Simulation summary

Calculations on Sn2Ge7Si3 [Cm] with PET-OMAD-S (machine-learned potential) yield a bulk modulus B0 of 63 GPa.
Calculations on Ru substituting for W in Ba2WO5 [Pnma] (1 in 4) with HSE (remark: doubtful) yield a computed max. energy gap near EF of 1.790 eV. As measured, undoped Ba2WO5 (Pnma) has a band gap of 3.9 eV (powder, UV-vis diffuse reflectance).
Calculations on a manganese substitutional on copper (MnCu) in 2H delafossite copper aluminum dioxide (1/8 substitution) with GGA-PBEsol yield a substitutional energy of 0.27 eV.
With GGA-PBEsol, we obtain for a neutral vacant copper site (VCu) in Pd6AuCu2Sn3 [Pmmm] (24-atom host supercell) an average DOS within approximately ±0.4 eV of the Fermi level of 0.394 states/eV per atom.
Calculations on Si3CSn2 [Cm] with LDA (remark: doubtful: it includes the strain energy of another functional's geometry) yield a formation energy of 0.27 eV atom⁻¹.
With r²SCAN, we obtain for TaPbSe2 [Cmcm] an average DOS within approximately ±0.4 eV of the Fermi level of 0.398 states/eV per atom.
Calculations on a substitutional zirconium dopant (ZrPa) in α-protactinium metal (1/32 substitution) with GAM yield an average DOS within approximately ±0.4 eV of the Fermi level of 2.743 states/eV per atom.
With GGA-PBEsol, we obtain for K2TlPO4 [I-42m] a formation energy of -1.95 eV atom⁻¹.